DFT results

Compound & Space group & System & Method & Remark & Result & observed \\
\hline
half-Heusler MgCuSn & - & - & r2SCAN meta-GGA & - & shear modulus of elasticity 41 GPa; tensile modulus 104 GPa & - \\
wolframite-type GaTaO4 & P2/c & - & r2SCAN meta-GGA & - & r2SCAN high-frequency relative permittivity 4.61 & - \\
Zr8Ge7WO32 & I-4 & - & HSE06 hybrid DFT & - & theoretical bandgap energy 2.2 eV & - \\
Bi4Ta2O11 & P-1 & - & r2SCAN meta-GGA & - & high-frequency relative permittivity 5.66; min ω_opt(Γ) 42 1/cm; highest Γ-point phonon frequency including LO–TO splitting 902 1/cm & - \\
SrMg8Hg3Zn4S16(116) surface & I-4m2 & - & r2SCAN meta-GGA & - & surface energy per unit area 0.7 J m-2 & - \\
scheelite-type BaWO4 & I41/a & - & DD-RSH-CAM with spin-orbit coupling & - & theoretical bandgap energy 8.2 eV & - \\
NiAs-type titanium(II) sulfide & - & He in an interstitial position & r2SCAN meta-GGA & - & binding energy E_b of one inserted He atom -2.94 eV; partial atomic volume of a single added He atom 9.6 Å^3; change in total magnetization of the cell upon insertion of one He atom 0.00 Bohr magnetons & - \\
beta-CsBiS2 & - & - & HSE06 hybrid DFT & - & theoretical bandgap energy 2.3 eV & band gap = 1.43 eV (β, CsSbS2 type) \\
Sr2Rh3Zn & R-3m & - & r2SCAN meta-GGA & - & shear modulus of elasticity 37 GPa; tensile modulus 98 GPa & - \\
Ba3ZnIr2O9 & P63/mmc & - & r2SCAN meta-GGA & - & average volume per atom 14 Å³/atom & - \\
LiNbO3-type magnesium metastannate(01-12) surface & - & - & r2SCAN meta-GGA & may be polar & surface energy per unit area 1.9 J m-2 & - \\
TlV4O10 & C2/m & - & r2SCAN meta-GGA & - & average volume per atom 14 Å³/atom & volume = 13.49 Å³/atom (diffraction) \\
CuNi3O6 & R3 & - & r2SCAN meta-GGA & - & formation energy -1.0 eV/atom & - \\
orthorhombic beryllium silicon nitride & - & Ni in an interstitial position & r2SCAN meta-GGA & - & binding energy E_b of one inserted Ni atom -6.08 eV; partial atomic volume of a single added Ni atom 15.2 Å^3; change in total magnetization of the cell upon insertion of one Ni atom 0.00 Bohr magnetons & - \\
ilmenite cadmium titanium oxide & - & neutral Ti-site vacancy, in the titanium-rich limit & r2SCAN meta-GGA & - & formation energy E_f 13.8 eV & - \\
Y7ScCr8Te8O48(-1101) surface & P-1 & - & r2SCAN+U & may be polar & surface energy per unit area 1.3 J m-2 & - \\
AlTi3N4 & Pm-3m & - & r2SCAN+rVV10 & - & shear modulus of elasticity 205 GPa; tensile modulus 497 GPa & - \\
Sn8Ge7WF48 & Fmmm & - & r2SCAN0 & - & average volume per atom 18 Å³/atom & - \\
CaZnOS & P63mc & - & r2SCAN meta-GGA & - & compression modulus 78 GPa & - \\
InGaSe3(11-20) surface & P61 & - & band alignment (HSE06, as a correction to r2SCAN+rVV10) & about 0.3 eV less on a face of like energy & HSE06 hole injection barrier from CdTe at the lowest-energy surface 0.69 eV & - \\
Fe8HfSe15 & P1 & - & r2SCAN meta-GGA & - & compression modulus 42 GPa & - \\
Th2AlC2 & I4/mmm & - & r2SCAN+rVV10 & - & average volume per atom 19 Å³/atom & - \\
Hf2VAl3 & R-3m & - & r2SCAN meta-GGA & - & particle elongation (Gibbs–Wulff construction) 1.11; Wulff shape flatness 1; area-weighted mean surface energy from the Wulff construction 2.09 J m-2; formation energy ΔE_f for a 5 nm crystallite -0.209 eV/atom; particle sphericity from the Wulff construction 0.97 & - \\
TiNbSe5 & P-1 & - & r2SCAN+rVV10 & - & average volume per atom 22 Å³/atom & - \\